Computed values

Al5InSc2 (P4/mmm) / DFT-r2SCAN / formation energy: -0.4 eV/atom
(10-12) wurtsalt ZrZnN2 surface / DFT-r2SCAN / surface energy: 1.4 J/m2
Bi3NaS5 (P-1) / HSEsol / volume: 26 Å³/atom
Al2B2O (R-3m) / DFT-PBEsol / shear modulus: 94 GPa / Young's modulus: 239 GPa
Sr8O7S (Fm-3m), temperature: 300 / Boltzmann equation in PET-MAD, on a structure that the potential relaxed and DFT didn't / share of the heat-carrying phonons' scattering that is by four-phonon collisions at 300 K by the Boltzmann equation in a learned potential: 13.1 % / free path beyond which half of the heat is carried at 300 K by the Boltzmann equation in a learned potential: 21.3 nm / lattice thermal conductivity along a at 300 K by the Boltzmann equation in a learned potential: 2.84 W/(m K) / lattice thermal conductivity along b at 300 K by the Boltzmann equation in a learned potential: 2.84 W/(m K) / lattice thermal conductivity along c at 300 K by the Boltzmann equation in a learned potential: 2.84 W/(m K)
(051) Si20BC18N surface (Pmm2) / DFT-r2SCAN (remark: may be polar) / surface energy: 3.6 J/m2
ZnGa4Se5 (P-3m1) / HSE06+D3 / volume: 23 Å³/atom
Ga4Ca3O9 (Cmm2) / r2SCAN, at 300 K with vibrations / volume at 300 K with vibrations by r2SCAN: 13.45 Å³ per atom; vs expt.: volume 13.39 Å³/atom (diffraction)
AlSi2C4P (I-42m) / DFT-r2SCAN / shear modulus: 188 GPa / Young's modulus: 438 GPa
LiZr2RhIrCuSn2 (R3m) / r2SCAN+rVV10 / formation energy: -0.7 eV/atom
CoFe3Pa2 (Cm) / DFT-r2SCAN / width of the hyperbolic range of photon energy: 0.00 eV / chroma C*: 1 / lightness L*: 80 / redness a*: 0.00 / yellowness b*: 1 / least plasma energy over polarisations: 1.43 eV
Hf4Cr3Ag2Si3O24 (Pnc2) / DFT-HSE06 / calculated least direct gap: 2.76 eV
Nb4N5 (I4/m) / DFT-r2SCAN / shear modulus: 172 GPa / Young's modulus: 431 GPa
Hf3Sr2O8 (C2/m) / r2SCAN0 / net magnetic moment: 0.0 μB/atom
BiCuLi2 (F-43m), temperature: 300 / Boltzmann equation in PET-MAD, on a structure that the potential relaxed and DFT didn't / share of the lattice thermal conductivity that is tunnelling between modes at 300 K by the Boltzmann equation in a learned potential: 9.06 % / share of the heat-carrying phonons' scattering that is by four-phonon collisions at 300 K by the Boltzmann equation in a learned potential: 24.6 % / free path beyond which half of the heat is carried at 300 K by the Boltzmann equation in a learned potential: 9.5 nm / lattice thermal conductivity along a at 300 K by the Boltzmann equation in a learned potential: 2.48 W/(m K) / lattice thermal conductivity along b at 300 K by the Boltzmann equation in a learned potential: 2.48 W/(m K) / lattice thermal conductivity along c at 300 K by the Boltzmann equation in a learned potential: 2.48 W/(m K)
IrScSb (F-43m) / DFT-r2SCAN / formation energy: -1.0 eV/atom